Crystal	Space group	System	experiment	Theory	Volume per atom [Å³ per atom]
CdCuOS	P4/nmm	-1.5% biaxial strain in the (100) plane	-	optB88-vdW	16.2
TlInTeS₄	I4̄	-	-	r2SCAN	27.4
Ti₂CuGe	P4/mmm	-	-	HSEsol	14.3
LaYV₂O₈	I4̄m2	pressurized to 9 GPa	-	r2SCAN	13.4
HfTiS6	Pm	-	-	HSE06+D3	19.5
NbWSSe₃	P3m1	(0001) biaxial strain, ε = +0.8%	-	HSE06+D3(BJ)	19.3
Rh₂CuSi₂	P4/mbm	-	-	r2SCAN	13.1
Ba2NH	R3m	-	Ba2NH (R-3m): volume 23.97 Å³/atom (293 K, diffraction)	HSE06	23.6